Q: What does PBEsol give for Cu7Ag in P-6m2, no. 187 (12 GPa)?
A: The volume is 12.3 Å³/atom.

Q: What does r²SCAN give for V2TaHfC4 in C2/m, no. 12 (uniaxially strained by +3% along [100])?
A: The volume is 10.5 Å³/atom.

Q: What does r²SCAN give for FeBe5 in F-43m, no. 216 (spin polarisation off)?
A: The volume is 8.2 Å³/atom.

Task: estimate the PBEsol result for K2SnI6 in Fm-3m.
Answer: volume 41.2 Å³/atom

Task: estimate the r2SCAN+rVV10 result for Bi4InSe7 in P-3m1, no. 164 (-1% equibiaxial strain in (0001)).
Answer: volume 28.1 Å³/atom

Task: estimate the MS-PBEl result for InFe3Mg2 in R-3m, no. 166.
Answer: volume 16.4 Å³/atom

Q: What does PBEsol give for ZnCoO2 in Pmmm?
A: The volume is 9.4 Å³/atom.

Task: estimate the MS0 result for Zr3CO in R-3.
Answer: volume 14.9 Å³/atom

Task: estimate the PET-MAD-S 1.6 (machine-learned potential) result for In5AgLa in P4/mmm, no. 123 (-1.5% equibiaxial strain in (001)).
Answer: volume 25.3 Å³/atom

Task: estimate the PBEsol+D3(BJ) result for La2AsN in P4/mmm (+2.4% uniaxial strain along [110]).
Answer: volume 23.5 Å³/atom

Task: estimate the r²SCAN result for Mn2MgC in R3m, no. 160.
Answer: volume 12.5 Å³/atom

Task: estimate the rev-vdW-DF2 result for Ag2TeCl6 in R-3, no. 148 (-0.5% equibiaxial strain in (11-20)).
Answer: volume 25.2 Å³/atom

Task: estimate the SevenNet-0 (machine-learned potential) result for RhCo4Ir3 in P4mm, no. 99 (4.5 GPa).
Answer: volume 12.4 Å³/atom

Q: What does HSE06 give for GaB2NP2 in P3m1, no. 156?
A: The volume is 11.7 Å³/atom.

Task: estimate the MACE-MPA-0 (machine-learned potential) result for AlTlCu2Se4 in Aem2, no. 39.
Answer: volume 24.5 Å³/atom

Task: estimate the PET-OMAD-S (machine-learned potential) result for Zn2ZrSb in I-4m2, no. 119.
Answer: volume 18.2 Å³/atom

Task: estimate the r²SCAN result for RbInAs in C2/m.
Answer: volume 33.4 Å³/atom

Task: estimate the HSE06 result for Ga2CdSiAs4 in I-42m, no. 121.
Answer: volume 23.4 Å³/atom

Q: What does TM give for GaRu2Sc3 in P4/mmm, no. 123 (-2% equibiaxial strain in (001))?
A: The volume is 16.7 Å³/atom.

Experimentally, C14H14Cl2N2OZn (P-1) has a volume of 11.29 Å³/atom (293 K, diffraction).
Q: What does rVV10 give for C14H14Cl2N2OZn in P-1?
A: The volume is 10.6 Å³/atom.

Experimentally, C6H10Br2HgN2S4 (P-1) at ambient pressure has a volume of 14.02 Å³/atom (293 K, diffraction).
Q: What does rVV10 give for C6H10Br2HgN2S4 in P-1 (at 3 GPa)?
A: The volume is 12.1 Å³/atom.

Task: estimate the LDA result for MoTiCN in P4/mmm, no. 123.
Answer: volume 9.6 Å³/atom

Task: estimate the PBEsol result for Al3Pd7 in C2/m, no. 12 (-1.6% equibiaxial strain in (010)).
Answer: volume 14.0 Å³/atom

Task: estimate the PBEsol+D3(BJ) result for InAgTeS in I212121, no. 24 (uniaxially strained by +2% along [100]).
Answer: volume 27.1 Å³/atom

Task: estimate the PBEsol result for Ga2In2YN5 in Immm, no. 71.
Answer: volume 11.7 Å³/atom

Task: estimate the r2SCAN+SOC result for Sc4Sb2PSe in P4/mmm.
Answer: volume 22.6 Å³/atom

Task: estimate the r2SCAN+D3(BJ) result for Nb2SSeTe2 in P3m1, no. 156 (ordered, space group P3m1, 4% unlike pairs).
Answer: volume 23.9 Å³/atom

Q: What does HSE06 give for NaCl-type AlP?
A: The volume is 15.9 Å³/atom.

Q: What does PBEsol give for Mn6C2O in P42/mnm?
A: The volume is 9.8 Å³/atom.

Task: estimate the PET-OMAD-S (machine-learned potential) result for Ru3W in Imm2, no. 44.
Answer: volume 13.9 Å³/atom

Q: What does PBEsol give for Pt2Ni9Ge in I4/mmm (I4/mmm order with 67% unlike pairs)?
A: The volume is 11.4 Å³/atom.

Q: What does PBE+U give for Al8Cu4Eu in I4/mmm, no. 139?
A: The volume is 15.8 Å³/atom.